compound	symmetry	functional	volume [Å^3/atom]	observed
U2Tl2O7	Imma	r2SCAN	17.6	-
Pt2NiCo	I4/mmm	r2SCAN	13.3	-
scandium phosphate	I4_1/a	r2SCAN	9.6	ScPO4 (I41/amd): volume 10.43 Å³/atom (diffraction)
L21 HfCo2Si	-	r2SCAN	12.9	-